Simulation summary

PBEsol run on manganese titanium tin oxide MnTi₂SnO₆ (#146), +2% biaxial strain in the (0001) plane, other dimensions held finished: maximum local spin moment = 4.308 Bohr magnetons, strain energy = 9.637 meV/atom, average of the two in-plane principal stresses (tension taken as positive) = 7.004 GPa
LAK run on tetragonal WSi₂ finished: density of states within about 0.2 eV of the Fermi energy = 0.064 states/eV per atom
LDA run on ordered Ga₀.₅Al₀.₅ (#166) finished: density of states within about 0.2 eV of the Fermi energy = 0.409 states/eV per atom, mean magnitude of the group velocity on the Fermi surface = 13.77 10⁵ m/s
PBEsol run on MnO (R-3m) finished: average volume per atom = 10.4 Å³/atom [experimental value: MnO (Fm-3m): volume 10.99 Å³/atom (diffraction)]
HSE06@PBE run on NiAs-type BeS finished: computed Eg = 2.32 eV [experimental value: BeS (F-43m): band gap 5.5 eV]
r²SCAN+rVV10 run on CuSe (P4/nmm), -0.8% uniaxial strain along [110] finished: average volume per atom = 18.8 Å³/atom [experimental value: unstrained CuSe (P63/mmc): volume 19.31 Å³/atom (diffraction)]
vdW-DF-cx run on H₂SeO₃ (#1) finished: direction-averaged hole mass mh (harmonic mean) = 2.901 m₀
PBE run on Sb₄GaVO₁₀ (#8), -2.4% biaxial strain in the (001) plane finished: unit-cell parameter a = 5.294 Å, lattice parameter b = 16.01 Å, c-axis lattice parameter = 5.596 Å, density = 5.374 g/cm^3, ⟨dNN⟩ = 1.901 Å, shortest V nearest-neighbour distance = 1.720 Å
LDA run on sodium bismuth sulfide NaBiS₂ (#166), +1.6% biaxial strain in the (0001) plane, other dimensions held finished: electron band mass = 0.22 m₀
optB86b-vdW run on Pb2ZrHfO6 (P4/mmm) (remark: doubtful: it includes the strain energy of another functional's geometry) finished: enthalpy of formation = -2.73 eV/atom
r²SCAN run on Ti₅CN₄ (#87), -0.8% biaxial strain in the (001) plane finished: density of states within about 0.2 eV of the Fermi energy = 0.384 states/eV per atom, strain energy = 2.600 meV/atom, average of the two in-plane principal stresses (tension taken as positive) = -5.225 GPa
Stillinger-Weber (force field) run on CdZn₆Se₃Te₄ (#160), +3% biaxial strain in the (0001) plane, other dimensions held finished: strain energy = 20.39 meV/atom, average of the two in-plane principal stresses (tension taken as positive) = 3.802 GPa
HSE06 run on ordered Mg₀.₅Zn₀.₅Si₀.₅Ge₀.₅O₃ (#146), -3% biaxial strain in the (0001) plane finished: computed direct gap Eg,dir = 5.724 eV
RPBE run on mercury hafnium selenide Hg₂HfSe₄ (#82) finished: enthalpy of formation = -0.64 eV/atom
vdW-DF run on lead tungsten selenide PbWSe₄ (#10) finished: average volume per atom = 28.4 Å³/atom
r²SCAN+rVV10 run on niobium tungsten selenide NbW₃Se₈ (#187), +3% biaxial strain in the (0001) plane, other dimensions held finished: density of states within about 0.4 eV of the Fermi energy = 0.218 states/eV per atom, strain energy = 26.14 meV/atom, average of the two in-plane principal stresses (tension taken as positive) = 6.256 GPa
PBE run on IrNi2Cu (I4/mmm) finished: computed Eg = 0.00 eV
PBEsol run on Ti-Co-Cu compound Ti₂CoCu (#123), -2% biaxial strain in the (100) plane finished: total magnetic moment per atom = 0.00 μ_B/atom
SevenNet-l3i5 (machine-learned potential) run on GeSb₂Se₂Te₂ (#44), at 1 GPa finished: average volume per atom = 29.1 Å³/atom
PBE run on Ru-Co-Cu-Al compound RuCoCuAl₃ (#38), +1.2% uniaxial strain along [100] finished: unit-cell parameter a = 3.042 Å, lattice parameter b = 4.117 Å, c-axis lattice parameter = 12.42 Å, density = 6.499 g/cm^3, ⟨dNN⟩ = 2.528 Å, shortest Cu nearest-neighbour distance = 2.560 Å
rev-vdW-DF2 run on aluminum nitride AlN (#194) finished: density = 2.197 g/cm^3, ⟨dNN⟩ = 1.807 Å, unit-cell parameter a = 3.129 Å, c-axis lattice parameter = 7.306 Å, mean distance d_avg of the 3 nearest atoms from the Al site = 1.807 Å [experimental value: AlN (P63mc): density 3.23 g/cm³ (298 K); AlN (graphite-like (g-AlN), P63/mmc): a = 3.08 Å (film, few-monolayer epitaxial layer on nitrided Si(111))]
PBE0@PBE run on indium gallium nitride InGa₂N₃ (#119) finished: computed direct gap Eg,dir = 2.424 eV
PBE+D3(BJ) run on molybdenum rhenium sulfide MoReS₄ (#8), +1.2% uniaxial strain along [010] finished: density of states within about 0.2 eV of the Fermi energy = 0.477 states/eV per atom, strain energy = 1.137 meV/atom, uniaxial stress σ (positive in tension) = 1.634 GPa
r²SCAN run on tin tungsten oxide SnWO₅ (#6) finished: lowest zone-center optical phonon frequency (negative if imaginary) = -151.7 cm-1